Computed values

tetragonal Ti2Cu [I4/mmm] by r²SCAN+rVV10 → shear modulus G 62 GPa, Young modulus 161 GPa
monoclinic Ag2Hg2Te3O12 [P2_1/c] by hybrid DFT (HSE06) → calculated direct gap E_g^dir 1.85 eV, calculated E_g^SOC 1.80 eV, density 7.32 g/cm³, formation energy ΔE_cp relative to the most competing phases -8 meV atom⁻¹
cubic TlBa2SbO6 [Fm-3m], (210) facet by DFT (r2SCAN) → specific surface energy 1.1 J/m2
trigonal LiNbO3 by G0W0 with spin-orbit coupling → calculated electronic band gap 5.3 eV; vs expt.: optical gap = 3.8 eV (single crystal, approximate, absorption edge at 330 nm)
tetragonal MnFe3Si8 [P4/mmm] by DFT (r2SCAN) → cell volume per atom 12 Å^3/atom
orthorhombic Nb3C [Pmmn], Si interstitial (Si(i)) by DFT (r2SCAN) (remark: with one C atom pushed out of its site) → volume occupied by a single inserted Si atom 19.4 Å^3
cubic Ca4Sb2Te [Fd-3m], (100) facet by r²SCAN+rVV10 (remark: may be polar) → specific surface energy 0.7 J/m2
Cs2TeO2F4 [C2/m] by r²SCAN+rVV10 → cell volume per atom 19 Å^3/atom
tetragonal CaSb2O6 [P4_2/mnm], (102) facet by r²SCAN+rVV10 → specific surface energy 1.3 J/m2
YIr2In7 [I4/mmm], (103) surface by r²SCAN+rVV10 → specific surface energy 1.2 J/m2
Fe11Ga13O32 [P-1] by r²SCAN+U → enthalpy of formation -1.9 eV atom⁻¹
ScCoC2 [P4/nmm], neutral C vacancy by DFT (r2SCAN) → total magnetic moment change ΔM upon vacancy formation 0.00 μ_B
rhombohedral Ba24Sr7ZnO32 [R3m] by r²SCAN0 → density 5.78 g/cm³, formation energy ΔE_cp relative to the most competing phases 51 meV atom⁻¹
PbFCl-type CaBrF [P4/nmm] by DFT (r2SCAN) → magnetic moment 0.0 Bohr magnetons per atom
Cu2VO3(AsO4) [Cm], (010) surface by r²SCAN+U+rVV10 → ionization potential 7.9 eV
orthorhombic BiInTe [Pnma], (001) facet by band alignment in G0W0 (on r²SCAN's bands) → E_vac − E_CBM (G_0W_0) 4.51 eV
tetragonal TmFe2B2 [I4/mmm], (105) facet by DFT (r2SCAN) → specific surface energy 2.5 J/m2
monoclinic Ag8Zn3Sc4TiF28 [Pm], (12-1) facet by DFT (r2SCAN) → specific surface energy 0.3 J/m2
CaCu5 [P6/mmm], no spin by DFT (r2SCAN) → cell volume per atom 15 Å^3/atom
rhombohedral Sc2InS [R-3m] by r²SCAN+rVV10 → density 4.76 g/cm³, formation energy ΔE_cp relative to the most competing phases 28 meV atom⁻¹, E_coh per atom 4.88 eV atom⁻¹, DOS at E_F 0.49 per eV per atom
orthorhombic Lu2Mo3O12 [Pbcn], vanadium-on-Lu substitution by r²SCAN, against HSE06's band edges → E_C − E_D 2.68 eV, trap depth of the deepest defect level, relative to the nearest band edge 2.68 eV, acceptor ionization energy 4.25 eV
rock-salt VC [Fm-3m] by DFT (r2SCAN) → cell volume per atom 9 Å^3/atom; vs expt.: volume = 9.14 Å³/atom (diffraction)
rhombohedral Al2Ti5N3 [R-3m], (01-12) facet by RPBE → energy of nitrogen adsorption with the revised Perdew–Burke–Ernzerhof (RPBE) functional -1.59 eV
orthorhombic FeB2 [Pnma] by DFT-PBEsol → enthalpy of formation -0.4 eV atom⁻¹
tetragonal Ta2Si [I4/mcm] by DFT (r2SCAN) → density 13.49 g/cm³, formation energy ΔE_cp relative to the most competing phases -4 meV atom⁻¹, E_coh per atom 7.47 eV atom⁻¹, DOS at E_F 0.47 per eV per atom; vs expt.: density = 13.5 g/cm³ (C16, calculated from lattice constants)
ZnB2C8N8 [P-3m1] by r²SCAN+rVV10 → enthalpy of formation 0.2 eV atom⁻¹
YTa7O19 [P-6c2], interstitial F by r²SCAN, against HSE06's band edges → E_C − E_D 2.99 eV, acceptor ionization energy 1.81 eV, trap depth of the deepest defect level, relative to the nearest band edge 1.81 eV
V6MnSi [Pm-3], (221) surface by DFT (r2SCAN) → specific surface energy 2.8 J/m2
zircon-type YAsO4 by DFT (r2SCAN) → clamped-ion dielectric permittivity ε(∞) 3.34, lowest optical phonon frequency at Γ 92 1/cm, highest zone-centre phonon wavenumber with the longitudinal-optical (LO) correction 936 1/cm
SiTeS [P21/c] by r²SCAN+rVV10, without spin-orbit coupling, averaged at 300 K, over all directions → ⟨m_h*⟩ 1.96 m₀
hexagonal Zr6NiSn2 [P-62m], (10-11) facet, nonmagnetic calculation by DFT (r2SCAN) → specific surface energy 1.8 J/m2
orthorhombic Ca5In2As6 [Pbam] by DFT (r2SCAN) → enthalpy of formation -1.1 eV atom⁻¹